Calculated properties

According to EV93, ZrSSe [Pmn21] has a hole effective mass (harmonic mean over directions) of 0.355 m_0.
At the DFT-r2SCAN level, famatinite-type Cu3SbSe4 (-2.25% biaxial strain in the (110) plane) shows a near-Fermi-level density of states (DOS, window half-width ≈ 0.2 eV) of 0.261 states/eV per atom, an E_strain of 7.670 meV atom⁻¹ and a mean in-plane stress (negative in compression) of -2.314 GPa.
At the DFT-PBEsol level, Pb3CdSnTe5 [R3m] (R3m order with 21% unlike pairs) shows an average volume per atom of 32 Å³ per atom.
At the DFT-PBEsol level, PdNi2CoIn2 [Cmmm] shows a magnetic moment per atom of 0.5 Bohr magnetons per atom.
At the TM level, CoNiInSb [Pmn21] (remark: doubtful: it includes the strain energy of another functional's geometry) shows a ΔHf of -0.1 eV per atom.
According to DFT-r2SCAN, LiLuNiPb [F-43m] (+1.5% biaxial strain in the (001) plane, other dimensions held) has a hole effective mass (harmonic mean over directions) of 0.207 m_0, an E_strain of 4.615 meV atom⁻¹ and a mean in-plane stress (negative in compression) of 2.744 GPa.
At the DFT-HSE06 level, disodium disulfide (NaS) [Cmce] (+0.75% shear strain between [100] and [010]) shows a calculated min. direct gap of 3.084 eV, a hole effective mass (harmonic mean over directions) of 1.468 m_0, an E_strain of 0.021 meV atom⁻¹ and a tangential stress of 0.085 GPa.
At the DFT-r2SCAN level, FePb4 [P4/mcc] (on the lattice of FeSn4) (remark: doubtful) shows an elastic constant C44 of 7.82 GPa, a Poisson's ratio (Voigt–Reuss–Hill average) of 0.417, a longitudinal wave speed cL in a polycrystal of 3.098 km s⁻¹, a polycrystalline shear wave velocity of 1.170 km s⁻¹ and a θD^el of 139.7 K.
At the N12 level, CuPbF6 [P3] shows a magnetic moment per atom of 0.1 Bohr magnetons per atom.
According to BEEF-vdW, Pb2TeSe6 [P-31m] has a near-Fermi-level density of states (DOS, window half-width ≈ 0.2 eV) of 0.691 states/eV per atom.
Experimentally, unstrained VCo3 (P6/mmm) has a volume of 11.21 Å³/atom (diffraction). At the MEAM (force field) level, L12 VCo3 (+0.8% biaxial strain in the (001) plane) shows an average volume per atom of 11 Å³ per atom.
At the DFT-PBEsol level, Pb7SnS8 [Fm-3m] (remark: without LO-TO splitting) shows a highest optical phonon frequency at Γ of 236 1/cm.